DFT results

DFT-r2SCAN run on HfTa2 in P63/mmc finished: a-axis plasma energy = 3.4 eV, ωp (E ∥ c) = 2.9 eV
DFT-r2SCAN run on V4AlC3 MAX phase finished: ħΩ_p = 2.5 eV, Fermi velocity vF (rms) = 0.26 ×10⁶ m/s, N(EF) for both spins = 0.38 per eV per atom, λ = 0.23, λtr = 0.25, phonon energy at which the cumulative transport electron-phonon coupling reaches half its total = 34 meV
DFT-r2SCAN run on ZrIn3 in I4/mmm finished: ħΩ_p = 4.5 eV, Fermi velocity vF (rms) = 0.73 ×10⁶ m/s, N(EF) for both spins = 0.32 per eV per atom, λ = 0.23, λtr = 0.24, phonon energy at which the cumulative transport electron-phonon coupling reaches half its total = 13 meV
DFT-r2SCAN run on Ti3VC4 in Cmmm finished: ħΩ_p = 4.7 eV, Fermi velocity vF (rms) = 0.53 ×10⁶ m/s, ω_log = 37 meV, ħω̄_2 = 49 meV, Eliashberg function moment 2∫ω α²F(ω) dω = 1200 meV², energy below which phonons contribute 50% of the EPC constant λ = 34 meV
DFT-r2SCAN run on BaIrP in P2_13 finished: ħΩ_p = 2.4 eV, Fermi velocity vF (rms) = 0.42 ×10⁶ m/s, N(EF) for both spins = 0.28 per eV per atom, λ = 0.30, λtr = 0.29, phonon energy at which the cumulative transport electron-phonon coupling reaches half its total = 16 meV
DFT-r2SCAN run on CaNi2Si in P6_3/mmc finished: ħΩ_p = 5.6 eV, Fermi velocity vF (rms) = 0.61 ×10⁶ m/s, ω_log = 20 meV, ħω̄_2 = 23 meV, Eliashberg function moment 2∫ω α²F(ω) dω = 180 meV², energy below which phonons contribute 50% of the EPC constant λ = 20 meV
DFT-r2SCAN run on NbV2C in Cmcm finished: ħΩ_p = 4.0 eV, Fermi velocity vF (rms) = 0.42 ×10⁶ m/s, N(EF) for both spins = 0.42 per eV per atom, λ = 0.24, λtr = 0.26, phonon energy at which the cumulative transport electron-phonon coupling reaches half its total = 32 meV
DFT-r2SCAN run on V2C in Pbcn finished: a-axis plasma energy = 2.6 eV, ωp (E ∥ b) = 2.1 eV, ωp (E ∥ c) = 2.8 eV
DFT-r2SCAN run on L1₀-ordered AgAu finished: ħΩ_p = 8.7 eV, Fermi velocity vF (rms) = 1.40 ×10⁶ m/s, ω_log = 9.8 meV, ħω̄_2 = 11 meV, Eliashberg function moment 2∫ω α²F(ω) dω = 24 meV², energy below which phonons contribute 50% of the EPC constant λ = 9.8 meV [measured: Au0.5Ag0.5 (alloy, Fm-3m): plasma energy 9.02 eV (film, Drude term of a Drude plus two-critical-point model)]
DFT-r2SCAN run on Y5SiS4 in I4/m finished: ħΩ_p = 5.0 eV, Fermi velocity vF (rms) = 0.79 ×10⁶ m/s, N(EF) for both spins = 0.33 per eV per atom, λ = 0.35, λtr = 0.44, phonon energy at which the cumulative transport electron-phonon coupling reaches half its total = 17 meV
DFT-r2SCAN run on Cu2PSe4 in I-42m finished: a-axis plasma energy = 2.4 eV, ωp (E ∥ c) = 2.4 eV
DFT-r2SCAN run on Sc4RuZnGa2 in R-3m finished: ħΩ_p = 2.9 eV, Fermi velocity vF (rms) = 0.37 ×10⁶ m/s, N(EF) for both spins = 0.43 per eV per atom, λ = 0.26, λtr = 0.28, phonon energy at which the cumulative transport electron-phonon coupling reaches half its total = 14 meV
DFT-r2SCAN run on gamma-Ni2Zn11 finished: ħΩ_p = 4.6 eV, Fermi velocity vF (rms) = 1.07 ×10⁶ m/s, ω_log = 13 meV, ħω̄_2 = 16 meV, Eliashberg function moment 2∫ω α²F(ω) dω = 38 meV², energy below which phonons contribute 50% of the EPC constant λ = 14 meV
DFT-r2SCAN run on SmIr2Ge2 in P4/nmm finished: ħΩ_p = 4.0 eV, Fermi velocity vF (rms) = 0.48 ×10⁶ m/s, N(EF) for both spins = 0.48 per eV per atom, λ = 0.70, λtr = 0.73, phonon energy at which the cumulative transport electron-phonon coupling reaches half its total = 9.6 meV
DFT-r2SCAN run on LaPdAg in Pnma finished: ħΩ_p = 3.4 eV, Fermi velocity vF (rms) = 0.46 ×10⁶ m/s, ω_log = 9.7 meV, ħω̄_2 = 11 meV, Eliashberg function moment 2∫ω α²F(ω) dω = 35 meV², energy below which phonons contribute 50% of the EPC constant λ = 10 meV
DFT-r2SCAN run on NiCu2Zn in P4/mmm finished: ħΩ_p = 6.0 eV, Fermi velocity vF (rms) = 0.81 ×10⁶ m/s, ω_log = 18 meV, ħω̄_2 = 20 meV, Eliashberg function moment 2∫ω α²F(ω) dω = 47 meV², energy below which phonons contribute 50% of the EPC constant λ = 19 meV
DFT-r2SCAN run on La5Sb3Br in P6_3/mcm finished: ħΩ_p = 2.3 eV, Fermi velocity vF (rms) = 0.32 ×10⁶ m/s, ω_log = 11 meV, ħω̄_2 = 11 meV, Eliashberg function moment 2∫ω α²F(ω) dω = 46 meV², energy below which phonons contribute 50% of the EPC constant λ = 11 meV
DFT-r2SCAN run on NiGa2 in I4/mmm finished: ħΩ_p = 6.7 eV, Fermi velocity vF (rms) = 0.86 ×10⁶ m/s, N(EF) for both spins = 0.35 per eV per atom, λ = 0.39, λtr = 0.39, phonon energy at which the cumulative transport electron-phonon coupling reaches half its total = 15 meV
DFT-r2SCAN run on CaLa4Te5 in I4/mmm finished: a-axis plasma energy = 4.3 eV, ωp (E ∥ c) = 2.7 eV
DFT-r2SCAN run on La5BiTe4 in I4/mmm finished: a-axis plasma energy = 4.3 eV, ωp (E ∥ c) = 3.9 eV
PBEsol + SOC run on MgNi2Sn in Fm-3m finished: ħΩ_p = 6.4 eV, Fermi velocity vF (rms) = 0.68 ×10⁶ m/s, N(EF) for both spins = 0.48 per eV per atom, λ = 0.31, λtr = 0.35, phonon energy at which the cumulative transport electron-phonon coupling reaches half its total = 13 meV
DFT-r2SCAN run on Zr2Pd3Cu in P4mm finished: ħΩ_p = 4.0 eV, Fermi velocity vF (rms) = 0.59 ×10⁶ m/s, N(EF) for both spins = 0.30 per eV per atom, λ = 0.17, λtr = 0.16, phonon energy at which the cumulative transport electron-phonon coupling reaches half its total = 14 meV
PBEsol + SOC run on Ba2Sb in I4/mmm finished: ħΩ_p = 2.2 eV, Fermi velocity vF (rms) = 0.31 ×10⁶ m/s, N(EF) for both spins = 0.79 per eV per atom, λ = 0.78, λtr = 0.79, phonon energy at which the cumulative transport electron-phonon coupling reaches half its total = 5.8 meV
DFT-r2SCAN run on CaRu2SiP in I4mm finished: a-axis plasma energy = 3.9 eV, ωp (E ∥ c) = 4.2 eV
DFT-r2SCAN run on La6Sn3O2 in I4/mmm finished: ħΩ_p = 2.2 eV, Fermi velocity vF (rms) = 0.32 ×10⁶ m/s, N(EF) for both spins = 0.52 per eV per atom, λ = 0.39, λtr = 0.39, phonon energy at which the cumulative transport electron-phonon coupling reaches half its total = 12 meV
DFT-r2SCAN run on TiTaC2 in P4/mmm finished: ħΩ_p = 6.4 eV, Fermi velocity vF (rms) = 0.78 ×10⁶ m/s, N(EF) for both spins = 0.28 per eV per atom, λ = 0.52, λtr = 0.67, phonon energy at which the cumulative transport electron-phonon coupling reaches half its total = 31 meV
DFT-PBEsol run on α-Co in P6_3/mmc finished: ħω_p (majority spin) = 4.9 eV, majority-spin DOS at EF = 0.16 per eV per atom, e–ph coupling parameter λ_maj of majority-spin electrons = 0.067, majority-spin transport electron-phonon coupling constant = 0.065, plasma frequency of the minority-spin carriers = 4.1 eV, minority-spin density of states at the Fermi level = 0.67 per eV per atom
PBEsol + SOC run on HfTe3 in P2_1/m finished: ħΩ_p = 3.8 eV, Fermi velocity vF (rms) = 0.69 ×10⁶ m/s, N(EF) for both spins = 0.33 per eV per atom, λ = 0.38, λtr = 0.48, phonon energy at which the cumulative transport electron-phonon coupling reaches half its total = 12 meV
DFT-PBEsol run on L10 FePd in P4/mmm finished: ħω_p (majority spin) = 5.3 eV, majority-spin DOS at EF = 0.13 per eV per atom, e–ph coupling parameter λ_maj of majority-spin electrons = 0.068, majority-spin transport electron-phonon coupling constant = 0.063, plasma frequency of the minority-spin carriers = 3.7 eV, minority-spin density of states at the Fermi level = 0.48 per eV per atom
DFT-r2SCAN run on η-TiNi3 in P6_3/mmc finished: a-axis plasma energy = 1.8 eV, ωp (E ∥ c) = 2.2 eV
DFT-PBEsol run on Co8Ir in I4/mmm finished: ħω_p (majority spin) = 4.4 eV, e–ph coupling parameter λ_maj of majority-spin electrons = 0.18, majority-spin transport electron-phonon coupling constant = 0.18, plasma frequency of the minority-spin carriers = 4.0 eV, minority-spin density of states at the Fermi level = 0.99 per eV per atom, spin-resolved e-ph coupling parameter λ (minority spin) = 0.83
PBEsol + SOC run on SnTa3S6 in P6_3/mcm finished: ħΩ_p = 2.3 eV, Fermi velocity vF (rms) = 0.41 ×10⁶ m/s, N(EF) for both spins = 0.26 per eV per atom, λ = 0.27, λtr = 0.27, phonon energy at which the cumulative transport electron-phonon coupling reaches half its total = 16 meV